DFT results

Calculations on orthorhombic BiInS₃ (space group Cmc2₁, orthorhombic) with HSE06+D3(BJ) (remark: without LO-TO splitting) yield a top optical phonon of 311 cm-1. Calculations on Li4AgCl5 (space group R-3m) with r2SCAN+D3(BJ)-ATM (remark: without LO-TO splitting) yield a top optical phonon of 401 cm-1. With GGA-PBEsol, we obtain for rhombohedral BrClSr (space group R-3m, rhombohedral) ((11-20) in-plane biaxial strain of -1%) (remark: without LO-TO splitting) a top optical phonon of 176 cm-1. Calculations on tetragonal As₄B₃In (space group P-4m2, tetragonal) with BEEF-vdW (remark: without LO-TO splitting) yield a top optical phonon of 641 cm-1. With LDA, we obtain for NaAgTe (space group Cmme) (remark: without LO-TO splitting) a top optical phonon of 211 cm-1. With r²SCAN, we obtain for rhombohedral C₅Mo₂Si₃ (space group R3m, rhombohedral) (remark: without LO-TO splitting) a top optical phonon of 846 cm-1. Calculations on tetragonal As₂BiCsZn₄ (space group P4/mmm, tetragonal) with HSE06 (remark: without LO-TO splitting) yield a top optical phonon of 217 cm-1. With GGA-PBEsol, we obtain for Na8SF6 (space group R-3) (remark: without LO-TO splitting) a top optical phonon of 315 cm-1. Calculations on monoclinic BiS₄Sb₃Te₂ (space group Cm, monoclinic) (+2% [010] uniaxial strain) with rVV10 (remark: without LO-TO splitting) yield a top optical phonon of 234 cm-1. Calculations on BaCaZn2Sn2 (space group P-3m1) with HSE06 (remark: without LO-TO splitting) yield a top optical phonon of 185 cm-1. Calculations on orthorhombic CO₂ (space group Pna2₁, orthorhombic) with r²SCAN (remark: without LO-TO splitting) yield a top optical phonon of 1256 cm-1. Experimentally, CO2 (alpha-CO2 (cubic), Pa-3) has a highest zone-centre phonon of 2344 cm⁻¹ (film, 65 K, infrared transmission spectroscopy). Calculations on cubic NNb (space group Pm-3m, cubic) (in the NbO lattice) with optB88-vdW (remark: without LO-TO splitting) yield a top optical phonon of 515 cm-1. With r2SCAN+D4, we obtain for tetragonal CdN₂Si (space group I-42d, tetragonal) ((001) in-plane biaxial strain of +2.4%) (remark: without LO-TO splitting) a top optical phonon of 917 cm-1. With GGA-PBEsol, we obtain for hexagonal Cu₄PdSr (space group P-6m2, hexagonal) (remark: without LO-TO splitting) a top optical phonon of 249 cm-1. Calculations on tetragonal In₂OTi₆ (space group P4/mmm, tetragonal) with GGA-PBEsol (remark: without LO-TO splitting) yield a top optical phonon of 538 cm-1. With r²SCAN, we obtain for tetragonal Na₆S₂Se (space group I4/mmm, tetragonal) (remark: without LO-TO splitting) a top optical phonon of 265 cm-1. With MACE-MPA-0 (machine-learned potential), we obtain for tetragonal AuCaSnZn₂ (space group I4mm, tetragonal) (in the CaAuZn₂Ge lattice) (remark: without LO-TO splitting) a top optical phonon of 205 cm-1. Calculations on hexagonal FrLuS₂ (space group P6₃/mmc, hexagonal) with r2SCAN+D3(BJ) (remark: without LO-TO splitting) yield a top optical phonon of 290 cm-1. With GGA-PBEsol, we obtain for rhombohedral Br₃H₄NSn (space group R3, rhombohedral) (remark: without LO-TO splitting) a top optical phonon of 3274 cm-1. With HSE06, we obtain for tetragonal CaGe₂PdRh (space group I-4m2, tetragonal) (remark: without LO-TO splitting) a top optical phonon of 242 cm-1. With GGA-PBEsol, we obtain for tetragonal Cs₂MgSiTe₄ (space group I-42m, tetragonal) (remark: without LO-TO splitting) a top optical phonon of 345 cm-1. Calculations on HfV2SiC4 (space group P3m1) (on the lattice of HfCr2SiC4) with SevenNet-l3i5 (machine-learned potential) (remark: without LO-TO splitting) yield a top optical phonon of 874 cm-1. Calculations on tetragonal BaBiCdF (space group P4/nmm, tetragonal) with GGA-PBEsol (remark: without LO-TO splitting) yield a top optical phonon of 208 cm-1. Calculations on rhombohedral Hg₂S₂Te₃Zn₃ (space group R3m, rhombohedral) with r²SCAN (remark: without LO-TO splitting) yield a top optical phonon of 317 cm-1. Calculations on tetragonal SiTaZr (space group P4/nmm, tetragonal) with GGA-PBEsol (remark: without LO-TO splitting) yield a top optical phonon of 358 cm-1. Calculations on trigonal Bi₂In₃ (space group P-3m1, trigonal) (in the In₃Sb₂ lattice) with r²SCAN (remark: without LO-TO splitting) yield a top optical phonon of 113 cm-1. With GGA-PBEsol, we obtain for rhombohedral CeCl₆CsNa₂ (space group R3, rhombohedral) (remark: without LO-TO splitting) a top optical phonon of 248 cm-1. With GGA-PBEsol, we obtain for L12 Ir₃Ti (remark: without LO-TO splitting) a top optical phonon of 217 cm-1. Calculations on cubic H₆LuNaRu (space group F-43m, cubic) with GGA-PBEsol (remark: without LO-TO splitting) yield a top optical phonon of 1867 cm-1. With HSE06, we obtain for rhombohedral AgBi₂Sc₃Se₈ (space group R3m, rhombohedral) (remark: without LO-TO splitting) a top optical phonon of 288 cm-1. With r²SCAN, we obtain for orthorhombic PbPt₅ (space group Cmmm, orthorhombic) (in the Pt₅Ga lattice) (remark: without LO-TO splitting) a top optical phonon of 207 cm-1. Calculations on hexagonal KLiSe (space group P-6m2, hexagonal) with GGA-PBEsol (remark: without LO-TO splitting) yield a top optical phonon of 377 cm-1.